DFT results

At the r²SCAN level, YOI (space group P4/nmm) shows a calculated VBM–CBM gap of 3.89 eV. According to PBEsol, Nb4Ti2CaN10 (space group Cm) (compare: mixture) has a GGA-PBEsol atomic volume of 11.93 Å^3/atom and a PBEsol formation energy of -1.183 eV/atom. According to r2SCAN+U, FeLa2LiO6 (space group Pmna) has a total magnetic moment per atom of 0.00 Bohr magnetons per atom. At the PBEsol level, HfN (space group P6_3/mmc) shows a ΔEf of -1.89 eV/atom. Experimentally, HfN (Fm-3m) has a formation enthalpy of -373.6 kJ/mol (298 K, Kubaschewski thermochemical tables). At the r2SCAN+U level, a (001) slab of Ni8La15SrO32 (space group P1) (on: anion) shows an adsorption energy of atomic hydrogen on a surface anion of -1.20 eV. At the r²SCAN level, Ga2Nd2SrO7 (space group P1) shows an incompressibility of 160 GPa. At the r²SCAN level, Co13Fe2 (space group P-1) shows a formation energy of the most stable exchange antisite pair of -0.07 eV. According to r²SCAN, Zn6O5F2 (space group I-4m2) has an electronic dielectric permittivity εel (r2SCAN meta-GGA) of 3.81. According to r²SCAN, LiIr2O4 (space group Fd-3m) has a D_calc of 9.38 g cm⁻³, a formation energy with respect to competing phases of 142 meV per atom, a cohesive energy (E_coh) of 4.92 eV/atom and a DOS at EF of 0.56 per eV per atom. At the r2SCAN+rVV10, with faces that a learned potential relaxed and DFT didn't level, Sn3In (space group I-42d) (face: (0 0 1)) shows an E_f (5 nm NP, from slabs relaxed by MLIP, not DFT) of 0.216 eV/atom. At the r²SCAN level, the (110) surface of W3Ni2N (space group P4132) (no spin) shows an E_surf of 2.95 J/m². According to r2SCAN+rVV10, SnMgCa3Te5 (space group P6_3mc) has a ΔEf of -1.39 eV/atom. According to r²SCAN, a neutral vacancy on the O sublattice (V_O) in ThSc8La7O24 (space group P-1) has a net moment change per monovacancy (ΔM_vac) of 0.71 μB. According to r²SCAN, Nb13Ba4RbO22 (space group I4mm) has a D_calc of 6.64 g cm⁻³, a formation energy with respect to competing phases of 25 meV per atom and a DOS at EF of 0.17 per eV per atom. At the r2SCAN+rVV10 level, SO3 (space group P2_1/c) shows a modulus of elasticity in shear of 11 GPa and a modulus of elasticity of 28 GPa. According to r²SCAN, Ta2Sn2O7 (space group Fd-3m) has a volume of 13.7 Å^3/atom. When it is measured, the volume is 13.08 Å³/atom (diffraction). According to r²SCAN, Sn2GaNi2 (space group P-3m1) has a D_calc of 8.41 g cm⁻³, a cohesive energy (E_coh) of 3.84 eV/atom and a DOS at EF of 0.535 per eV per atom. According to HSE06, Hf2AlYO7 (space group Cmcm) has a calculated VBM–CBM gap of 5.41 eV. At the r²SCAN level, a (01-12) slab of Al3BeZr2 (space group R-3m) shows an E_surf of 2.02 J/m². At the HSE06 level, H12O3Cd3Cl4I6F2 (space group Cm) shows a calculated VBM–CBM gap of 3.27 eV. At the r2SCAN+rVV10 level, WGa2N4 (space group R-3) shows a ΔEf of -0.51 eV/atom. At the r²SCAN level, a (010) slab of W3La2O12 (space group C2/c) shows an E_surf of 0.49 J/m². At the revTPSS level, Zr4BaN6 (space group P2/c) shows a ΔEf of -1.57 eV/atom. According to r²SCAN, InAu2Y2 (space group P4/mbm) has a ΔEf of -0.91 eV/atom.